DFT results

| Formula | Space group | Functional | Result | experiment |
|---|---|---|---|---|
| bismuthinite (bismuth(III) sulfide) | - | DFT-PBEsol | lattice constant a 11.189 angstrom; b 3.968 angstrom; lattice constant c 10.947 angstrom | a = 11.345, b = 3.994, c = 11.193 Å (diffraction, on the paper's own axes) |
| α-titanium silicon carbide | - | r2SCAN+D3 | lattice constant a 3.051 angstrom; lattice constant c 17.593 angstrom | a = 3.06, c = 17.69 Å |
| L12 PbPd3 | - | optB88-vdW | lattice constant a 4.110 angstrom | a = 4.022 Å (ordered Cu3Au type) |
| vuorelainenite (V2MnO4) | - | revPBE | lattice constant a 8.546 angstrom | a = 8.522 Å (cubic spinel, 298 K) |
| SnAu2K2S4 | P-1 | DFT-PBE | lattice constant a 7.496 angstrom; b 8.466 angstrom; lattice constant c 9.527 angstrom; interaxial angle alpha 71.13 deg; angle between the a and c axes 81.99 deg; interaxial angle gamma 68.06 deg | - |
| Li2CdGeS4 | Pmn21 | r2SCAN+D3 | lattice constant a 7.734 angstrom; b 6.784 angstrom; lattice constant c 6.357 angstrom | a = 7.737, b = 6.85, c = 6.369 Å (296 K, diffraction, on the paper's own axes) |
| t-sodium thioantimonate | - | r2SCAN0 | lattice constant a 7.119 angstrom; lattice constant c 7.327 angstrom | a = 7.165, c = 7.29 Å (diffraction) |
| CrB-type scandium monosilicide | - | DFT-HSE06 | lattice constant a 3.988 angstrom; b 9.878 angstrom; lattice constant c 3.651 angstrom | a = 3.988, b = 9.882, c = 3.659 Å (powder, experimental cell quoted from ICSD 42946, on the paper's own axes) |